Simulation summary

Q: What does r²SCAN give for LaCO [C2/m, no. 12]?
A: The volume is 17.3 Å³ per atom.

Q: What does HSE06 give for LuKRb2F6 [Fm-3m]?
A: The calculated least direct gap is 7.96 eV.

Q: What does r2SCAN+U give for MnFeO$_2$ [C2/m, no. 12]?
A: The volume is 10.6 Å³ per atom.

Q: What does r2SCAN+rVV10 give for Eu$_2$AsI [R$\bar{3}$m, no. 166]?
A: The formation energy is -1.68 eV per atom.

Q: What does r2SCAN+rVV10 give for In2ZrBr6 [P-3]?
A: The formation energy is -1.23 eV per atom.

Q: What does r2SCAN+rVV10 give for CeFe2P2 [I4/mmm] (remark: the magnetic order is undecided)?
A: The magnetic moment is 0.05 μB per atom.

Q: What does r²SCAN give for LaZn$_2$As$_2$ [P$\bar{3}$m1, no. 164]?
A: The formation energy is -0.81 eV per atom.

Task: estimate the PBE result for Be$_2$(HPO$_3$)(H$_2$PO$_2$)$_2$ [Cm, no. 8].
Answer: density 1.05 g/cm³, energy above competing phases 60 meV/atom and cohesive energy 4.53 eV/atom

Task: estimate the r2SCAN+rVV10 result for HgCoF$_5$ [P$\bar{1}$, no. 2].
Answer: formation energy -1.93 eV per atom

Task: estimate the r²SCAN result for CaNH [Pnma, no. 62].
Answer: volume 11.4 Å³ per atom

Task: estimate the r²SCAN result for K3ZnH5 [I4/mcm].
Answer: density 2.01 g/cm³, energy above competing phases -1 meV/atom and cohesive energy 2.06 eV/atom

Task: estimate the r2SCAN+U result for Ni$_2$FeSbO$_6$ [R3, no. 146].
Answer: magnetic moment 0.00 μB per atom

Q: What does HSE06 give for half-Heusler ZrPdSn?
A: The volume is 21.2 Å³ per atom.
When it is measured, the volume is 21.05 Å³/atom (diffraction).

Q: What does r²SCAN give for LiIrF4 [P2/c] (no spin)?
A: The density is 6.83 g/cm³ and the cohesive energy is 4.10 eV/atom.

Task: estimate the r2SCAN+rVV10 result for CsPdGaSe3 [Cmcm].
Answer: calculated band gap 0.90 eV

Task: estimate the r2SCAN with spin-orbit coupling result for perovskite LuCrO$_3$.
Answer: canting angle 1.74 ° and weak moment per magnetic atom 0.084 μB

Q: What does r2SCAN+U give for Ba$_2$Fe$_6$O$_{11}$ [C2/m, no. 12]?
A: The volume is 13.7 Å³ per atom.
In the lab, Ba2Fe6O11 (Pnnm) shows a volume of 13.97 Å³/atom (diffraction).

Q: What does HSE06 give for Sc$_2$PdHgSn$_2$ [R3m, no. 160]?
A: The formation energy is -0.74 eV per atom.

Task: estimate the r²SCAN result for Li$_3$NbO$_4$ [P$\bar{4}$3m, no. 215].
Answer: volume 11.3 Å³ per atom
Experiment gives Li3NbO4 (C2/m) a volume of 9.39 Å³/atom (20 K, diffraction).

Q: What does r²SCAN give for GdBi$_2$O$_4$I [P4/mmm, no. 123]?
A: The volume is 18.8 Å³ per atom.
Experimentally, GdBi2O4I (P4/mmm) has a volume of 18.45 Å³/atom (diffraction).

Task: estimate the an optimally tuned hybrid (PBE-based) result for Sr(IO$_3$)$_2$ [P$\bar{3}$, no. 147].
Answer: tuned share of exact exchange at short range 26.1 % and spread of the Wannier function that it's tuned on 1.96 Å²

Q: What does r²SCAN give for Hf3Ni2OsAl3 [P-62m] (no spin)?
A: The formation energy is -0.65 eV per atom.

Q: What does r²SCAN give for ScAl$_3$CO$_4$ [R3m, no. 160]?
A: The magnetic moment is 0.00 μB per atom.

Q: What does r²SCAN give for low kalsilite (KAlSiO$_4$)?
A: The density is 2.61 g/cm³, the energy above competing phases is -52 meV/atom and the cohesive energy is 5.95 eV/atom.
Measurements on KAlSiO4 (P63) find a density of 2.61 g/cm³ (kalsilite).